Computed values

Pt4InSb (C2/m), (010) surface, 4.0 Å film | DFT (PBE) | work function Φ: 4.8 eV
Al3PN2(110) (Cmc21, #36), 10.1 Å film | PBE0@PBE | electron affinity (EA): 2.8 eV
PdNi(10-11) (R-3m, #166), 7.0 Å film | MACE-MPA-0 (machine-learned potential) | surface energy per unit area: 1.6 J m⁻²
Li2HOI (Pnma) | SevenNet-l3i5 (machine-learned potential) | volume: 20 Å³/atom [measured: volume 19.12 Å³/atom (diffraction)]
TiMg(110) (Pm-3m, #221), 7.1 Å film | DFT (PBE) (remark: doubtful: it includes the strain energy of another functional's geometry) | surface energy per unit area: 1.5 J m⁻²
Cu3Sn (P63/mmc) | DFT (PBEsol) | volume: 14 Å³/atom [measured: Cu3Sn (Cmcm): volume 14.27 Å³/atom (293 K, diffraction)]
L12 NaPb3 | revPBE+D3(BJ) (remark: doubtful) | mean Fermi velocity ⟨vF⟩: 6.486 10⁵ m/s
Ge3SnSi2N8 (P1, #1) | PET-MAD-S 1.6 (machine-learned potential) | longitudinal wave velocity of the polycrystalline aggregate: 8.188 km/s | speed of sound (shear waves, polycrystal): 4.450 km/s | elastic Debye temperature θD: 659.5 K
fcc elemental silver, neutral N in an interstitial position (N_i), 27-atom cell | DFT (PBE) (remark: doubtful) | D(E) averaged from about 0.4 eV below to about 0.4 eV above EF: 0.280 states/eV per atom
TaNbS3Se (P3m1, #156), neutral Se vacancy defect (VSe), 24-atom cell, from the pure elements | rev-vdW-DF2 | E_f: 2.1 eV
Ge2PBr, I substituting for Br (IBr) in a sheet, 1 in 8 | HSE06@PBE | computed widest gap in the density of states around EF: 1.522 eV | computed energy of the lowest unoccupied state relative to the highest occupied state: 1.522 eV
InSn (P63/mmc), (10-10) surface, 15.9 Å film | revPBE | work function Φ: 3.9 eV
inverse spinel magnesium orthostannate (Imma, #74), Ga substituting for Mg (GaMg) (4-fold site), 1 in 8 | DFT (PBE) | a: 6.152 Å | unit-cell edge length b: 6.302 Å | c-axis length: 8.709 Å | average distance from the dopant site to its 4 nearest neighbors: 1.952 Å | relative change in volume per atom: 1.043 %
HfZrN2 (P4/mmm, #123) | DFT (PBE) | heat of formation: -1.7 eV atom⁻¹
Ga2SeS (P3m1, #156), free-standing 2D crystal, 2 layers | PBE+D3 (remark: doubtful) | VBM depth below vacuum: 5.9 eV
alpha-Ga4GeO8, neutral O vacancy defect (VO) (next to 1 Ga and 2 Ge), 26-atom cell, from the pure elements | SevenNet-l3i5 (machine-learned potential) | E_f: 4.2 eV
InN, (10-10) film, about 12 Å thick, with Al for the outermost In | DFT (LDA) | VBM depth below vacuum: 5.5 eV
HfZrO4 (HZO) (P21/m, #11), (010) surface, 3.6 Å film | PBE0@PBE | electron affinity (EA): 1.3 eV
NaLiHg (P-6m2, #187), Ag substituting for Li (AgLi), 1 in 12 | DFT (PBEsol) | D(E) averaged from about 0.4 eV below to about 0.4 eV above EF: 0.451 states/eV per atom
α-stannous oxide, free-standing 2D crystal, 3 layers | DFT (LDA) | VBM depth below vacuum: 4.6 eV [measured: SnO (P4/nmm): ionisation energy 4.65 eV (film, p-type, measured in air, photoelectron spectroscopy in air)]
Cs2KRbS6 (Cm, #8) | DFT (LDA) | computed VBM–CBM gap: 1.3 eV
Ni2GeSi(010) (Pmc21, #26), 5.8 Å film | DFT (PBE) | average nearest-neighbor distance: 2.285 Å | film thickness measured between the outermost atomic centers: 4.305 Å | minimum interatomic distance: 2.236 Å
MnBi (manganese bismuth) (P63/mmc, #194), (11-20) surface, 4.2 Å film | DFT (PBEsol) | work function Φ: 4.2 eV
YCo2Ni2B (C222, #21) | DFT (PBEsol) | average distance d_avg from Co to the 2 nearest atoms: 2.021 Å